Simulation summary

Calculations on InAlSb2 [No. 160] with PET-OMat-S (machine-learned potential) yield an atomic volume of 33.3 Å3/atom. Calculations on CuSnO2 [P4mm] with DFT-LDA yield an atomic volume of 14.8 Å3/atom. Calculations on Na2PdH4 [No. 139] with DFT (r2SCAN) yield an atomic volume of 12.9 Å3/atom. Calculations on cobalt [No. 225] with DFT-LDA yield an atomic volume of 10.1 Å3/atom. Experiment gives Co (Fm-3m) a volume of 11.13 Å³/atom (diffraction). With DFT (r2SCAN), we obtain for GaAl2P3 [Imm2] an atomic volume of 20.5 Å3/atom. Calculations on MoW3S12 [No. 75] with r2SCAN+D3(BJ) yield an atomic volume of 23.8 Å3/atom. With DFT (PBEsol), we obtain for Pt2GeSi [No. 31] an atomic volume of 15.6 Å3/atom. With DFT (PBE), we obtain for Pt2AgCu4Al3 [No. 8] an atomic volume of 15.1 Å3/atom. Calculations on La3YZr4O14 [R-3m] with SevenNet-0+D3(BJ) (machine-learned potential) yield an atomic volume of 14.2 Å3/atom. With DFT (PBE), we obtain for Cd2SSe [No. 156] an atomic volume of 28.0 Å3/atom. With DFT (PBE), we obtain for InAlO3 [No. 8] an atomic volume of 11.7 Å3/atom. With r2SCAN+D3(BJ), we obtain for Hf2ZrSTe4Se [No. 8] an atomic volume of 29.0 Å3/atom. With PET-OMAD-S (machine-learned potential), we obtain for InGa2Al2Sb5 [No. 160] an atomic volume of 29.9 Å3/atom. Calculations on divanadium nitride [No. 141] with DFT (PBEsol) yield an atomic volume of 10.4 Å3/atom. Calculations on epsilon-Au3In with PET-OMat-S (machine-learned potential) yield an atomic volume of 18.9 Å3/atom. In experiments on it, the volume is 17.98 Å³/atom (diffraction). Calculations on Cd2ZnHgSe4 [No. 7] with DFT (PBE) yield an atomic volume of 28.3 Å3/atom.